formula  symmetry  system  method  remark  result  measured
stishovite (SiO2)  P42/mnm  (100) surface, 4.2 Å film  revTPSS  -  calculated smallest direct gap 5.012 eV  bulk SiO2 (P42/mnm): optical gap 8.75 eV (single crystal, 290 K, optical absorption threshold)
Pd14InSb  P4/mmm  neutral In-on-Pd antisite (site 4 of 5), 32-atom cell  DFT-r2SCAN  -  density of states within about 0.4 eV of the Fermi energy 0.879 states/eV per atom  -
V₃Ni₂  I4/mmm  (001) surface plane, thickness t = 9.5 Å  vdW-DF  -  WF 4.6 eV  -
GaAlBAs3  Imm2  neutral Ga vacancy, 54-atom cell, from the pure elements  DFT-PBEsol  doubtful  formation energy E_f 2.0 eV  -
Ba₂NH  P-3m1  -  DFT-HSE06  -  G_Hill 18.48 GPa; E_VRH 46.79 GPa; elastic constant C11 70.63 GPa; elastic constant C12 36.87 GPa; elastic constant C13 6.34 GPa; elastic constant C33 65.62 GPa  -
Rb₂SeF₄Br₂  I4/mmm  -  DFT-r2SCAN  -  unit-cell edge length a 7.191 angstrom; lattice parameter c 9.037 angstrom  -
fluorite-type PtAl₂  -  cobalt substituting for platinum, 1 out of 8  DFT-r2SCAN  -  density of states within about 0.4 eV of the Fermi energy 0.413 states/eV per atom  -
BaZnBiSb  C2/m  -  v2-sregTM  -  density of states within about 0.4 eV of the Fermi energy 0.228 states/eV per atom  -